DFT results

AlBiSbInO6 [R3], at p = 2 GPa
functional: evGW@r2SCAN
calculated minimum direct band gap: 4.722 eV

HgF [I4/mmm], at p = 8 GPa
functional: revM06
calculated VBM–CBM gap: 2.6 eV

Mg2In3AlO8 [R-3m]
functional: DFT (PBEsol)
ΘD (elastic): 508.6 K

LaIrAs2 [R-3m]
functional: DFT (PBEsol)
incompressibility: 127 GPa

SnGeSi [C2/m], -1.6% biaxial strain in the (100) plane
functional: DFT (r2SCAN)
largest Sn–ligand distance in the first coordination shell: 2.806 Å
lattice strain Δd/d0 of the (100) planes: 0.836 %

Mg2CdZnSe4 [Pmm2]
functional: r2SCAN0
V/N: 26 A^3/atom

OsPdAs [F-43m]
functional: PBEsol+DMFT
max. long-lived d moment (PM state): 0.000 Bohr magnetons
largest instantaneous d-electron local moment: 0.783 Bohr magnetons
QP mass enhancement: 1.007

Nb3Zn [Pm-3m]
functional: hybrid DFT (HSE06)
minimum optical phonon frequency ω_min at the Γ point (imaginary modes negative): 183.7 1/cm

KCu2SbSe4 [I-42m]
functional: hybrid DFT (HSE06)
remark: doubtful
calculated VBM–CBM gap: 1.2 eV

PtNi5 [P-6m2], under biaxial strain of -0.75% in the (0001) plane
functional: hybrid DFT (HSE06)
remark: doubtful
V/N: 12 A^3/atom

CsKNa2Te2 [P4mm], under biaxial strain of +1.2% in the (110) plane
functional: DFT (PBEsol)
remark: without LO-TO splitting
highest-frequency Γ mode without LO–TO splitting: 175 1/cm

Be3Zn2S5 [R3m]
functional: HSE12
calculated VBM–CBM gap: 4.0 eV

ZrSi5C6 [R3]
functional: DFT (PBEsol)
E_f: -0.1 eV per atom

Hf2TaSe3Te3 [P3m1], -4.5% biaxial strain in the (0001) plane, other dimensions held
functional: HSE06+D3(BJ)
remark: doubtful
near-Fermi-level density of states (DOS, window half-width ≈ 0.2 eV): 0.365 states/eV per atom

Al2AsPSe8 [C2]
functional: PBE0
calculated VBM–CBM gap: 2.0 eV

La2Mn2O3Te2 [I4/mmm]
functional: DFT (PBEsol)
total magnetic moment per atom: 0.0 μB per atom

BaCaOS [P6_3mc]
functional: hybrid DFT (HSE06)
calculated VBM–CBM gap: 4.5 eV

PdNi2Ge4 [R-3m], under biaxial strain of +4.5% in the (0001) plane
functional: PET-OMat-S (machine-learned potential)
minimum optical phonon frequency ω_min at the Γ point (imaginary modes negative): 54.87 1/cm

Cs2Cu2Cl2IBr [Amm2], +1.5% [001] uniaxial strain
functional: hybrid DFT (HSE06)
remark: without LO-TO splitting
highest-frequency Γ mode without LO–TO splitting: 228 1/cm

NiAs-type BaO [P6_3/mmc]
functional: vdW-DF2
V/N: 22 A^3/atom

1T-HfSe2, under biaxial strain of -1.2% in the (0001) plane
functional: HSE06+D3(BJ)
calculated VBM–CBM gap: 1.0 eV
experiment: unstrained HfSe2 (CdI2-type layered hexagonal, P-3m1): band gap = 1.22 eV (single crystal, 300 K, optical absorption)

InSbS [P2_1/m]
functional: DFT (r2SCAN)
E_f: -0.5 eV per atom

Ga6N2P3As [P3m1], under biaxial strain of +3% in the (0001) plane
functional: hybrid DFT (HSE06)
V/N: 18 A^3/atom

Ca3MgTe4 [P-43m]
functional: DFT (PBEsol)
effective mass of electrons: 0.30 m_0

Hf3Nb3Pd2 [Immm]
functional: SCAN+rVV10
remark: doubtful: it includes the strain energy of another functional's geometry
E_f: -0.3 eV per atom

NaPtPS4 [I4/mcm]
functional: hybrid DFT (HSE06)
calculated minimum direct band gap: 2.880 eV

AlIn3P4 [P-43m], -2% [111] uniaxial strain
functional: DFT (PBEsol)
minimum optical phonon frequency ω_min at the Γ point (imaginary modes negative): 62.58 1/cm

Zn7Se4S2Te [Cm], +5.4% shear strain between [001] and [010]
functional: HSE12s
calculated minimum direct band gap: 1.947 eV

diamond cubic Sn, under biaxial strain of +0.5% in the (110) plane
functional: LAK
calculated VBM–CBM gap: 0.0 eV
experiment: unstrained Sn (α, Fd-3m): band gap = 0.0 eV (0 K)

Mo3In [Pm-3n]
functional: DFT (PBEsol)
Poisson's ratio (Hill): 0.306
isotropic aggregate VP: 5.936 km/s
vt (polycrystal): 3.136 km/s
ΘD (elastic): 412.4 K

Sc2Fe3Ir [R-3m]
functional: SevenNet-l3i5 (machine-learned potential)
E_f: -0.5 eV per atom

HfRuCoSi [F-43m]
functional: PBEsol+DMFT
calculated VBM–CBM gap: 0.0 eV